Within DFT (PBEsol), NNbO2Sr (No. 108) (uniaxial strain ε = +0.5% along [110]) (remark: without LO-TO splitting) is found to have a highest zone-center phonon frequency of 903 cm-1.
MgPb3SeTe3 (R3m) was studied in PET-MAD-S 1.6 (machine-learned potential), where its lowest optical phonon at the zone centre (negative if imaginary) equals -34.78 cm⁻¹.
SiZn2 (No. 225) (ε_biax = +2% in the (001) plane) was studied in DFT (LDA) (remark: without LO-TO splitting), where its highest zone-center phonon frequency equals 253 cm-1.
Within BLYP, AuGaSTe (No. 9) is found to have a formation energy of -0.39 eV/atom.
Within DFT (PBEsol), Ca2CsO5Ta (No. 71) is found to have a shear modulus (Hill average) of 59.75 GPa, a Young's modulus (Hill average) of 152.9 GPa, a Poisson's ratio (Hill average) of 0.280, a longitudinal speed of sound in a polycrystal of 5.750 km/s and a transverse speed of sound in a polycrystal of 3.181 km/s.
Within hybrid DFT (HSE06), BaNiSnSb (Cmcm) is found to have a formation energy of -0.64 eV/atom.
CS14 (No. 166) (under an applied pressure of 4.5 GPa) was studied in HSE06+D3 (remark: without LO-TO splitting), where its highest zone-center phonon frequency equals 1566 cm-1.
Within PET-OMAD-S (machine-learned potential), MoNb (Fd-3m) is found to have a formation energy of -0.08 eV/atom.
ZrRuFeSi (F-43m) was studied in r²SCAN+rVV10, where its formation energy equals -0.52 eV/atom.
Within SevenNet-0 (machine-learned potential), ErMg3 (No. 225) is found to have a lowest optical phonon at the zone centre (negative if imaginary) of 125.5 cm⁻¹.
CN3NbW3 (No. 156) was studied in AM05, where its density of states within about 0.2 eV of the Fermi level equals 0.382 states/eV per atom.
H6IrNaSr (No. 216) was studied in DFT (r2SCAN) (remark: without LO-TO splitting), where its highest zone-center phonon frequency equals 2067 cm-1.
Within MACE-MPA-0 (machine-learned potential), AlCoMoW (No. 216) (remark: without LO-TO splitting) is found to have a highest zone-center phonon frequency of 291 cm-1.
F6HgMgRb2 (No. 225) was studied in DFT (r2SCAN), where its lowest optical phonon at the zone centre (negative if imaginary) equals 56.23 cm⁻¹.
Within PBEsol0, SiO2 (C2221) (+4.5% uniaxial strain along [001], other dimensions held) (remark: doubtful: the cell's symmetry or starting geometry may have kept it from a lower structure) is found to have a calculated band gap of 8.11 eV. As measured, unstrained SiO2 (phase not stated) has a band gap of 8.95 eV.
Within DFT (r2SCAN), AuPO4 (C2/c) is found to have a mean electronic relative permittivity of 3.867 and a long-wavelength refractive index (mean over directions) of 1.966.
Within hybrid DFT (HSE06), Li3SbSe4 (I-42m) is found to have a formation energy of -0.87 eV/atom.
Ge3Se2Te (No. 15) was studied in TASK (remark: doubtful: the gap is so narrow that the bands may be inverted), where its hole mass (harmonic mean over directions) equals 0.024 m_e.
Within hybrid DFT (HSE06), AgCd2Pt (No. 123) (lattice fixed to that of Mg2PtAg) (remark: doubtful) is found to have a mean Fermi velocity of 9.658 10⁵ m/s.
Within DFT (r2SCAN), LaNiZnGe2 (I-4m2) is found to have a resistivity times mean free path, ρλ (along c) of 22.80 10⁻¹⁶ Ω m².
Within DFT (PBEsol), GaPt2SrTi (No. 119) ((001) plane strained biaxially by -1.5%, remaining dimensions unchanged) is found to have a density of states within about 0.2 eV of the Fermi level of 0.960 states/eV per atom, an energy relative to the unstrained cell of 6.358 meV/atom and a mean in-plane stress, positive in tension of -3.648 GPa.
chalcopyrite AGS (No. 122) was studied in MACE-MPA-0 (machine-learned potential), where its volume equals 22.2 Å³/atom. Experiment gives it a volume of 21.30 Å³/atom (diffraction).
ordered Ta0.6Nb0.4 (No. 139) was studied in r²SCAN+SOC (remark: doubtful: it includes the strain energy of another functional's geometry), where its formation energy equals 0.00 eV/atom.
CrB-type NbB (Cmcm) (+1.5% shear strain between [001] and [010]) was studied in SCAN+rVV10, where its calculated band gap equals 0.00 eV. Measurements on unstrained NbB (B_f, Cmcm) find a band gap of 0 eV (a metal, no gap).
tungsten triselenide (No. 221) (ε_biax = +1.6% in the (001) plane) was studied in SOGGA11, where its volume equals 31.0 Å³/atom.
Mg4O3S (No. 38) was studied in SCAN+rVV10 (remark: doubtful), where its hole mass (harmonic mean over directions) equals 0.775 m_e.
Within DFT (PBEsol), BaCsHgSb (No. 216) is found to have a bulk modulus of 23 GPa.
PtRh5 (No. 123) was studied in DFT (PBEsol) (remark: without LO-TO splitting), where its highest zone-center phonon frequency equals 242 cm-1.
AlCaGaSe4 (No. 40) was studied in hybrid DFT (HSE06), where its calculated smallest direct gap equals 3.415 eV.
Within DFT (r2SCAN), LaNi2In (R-3m) is found to have a formation energy of -0.37 eV/atom.
Within PET-MAD-S 1.6 (machine-learned potential), ordered AlAs0.2Sb0.8 (No. 160) is found to have a volume of 28.2 Å³/atom.
dehydroxylated pyrophyllite (Al2O11Si4) (uniaxial strain ε = +1.5% along [010]) was studied in rVV10, where its energy relative to the unstrained cell equals 1.433 meV/atom and its uniaxial stress, positive in tension equals 2.364 GPa.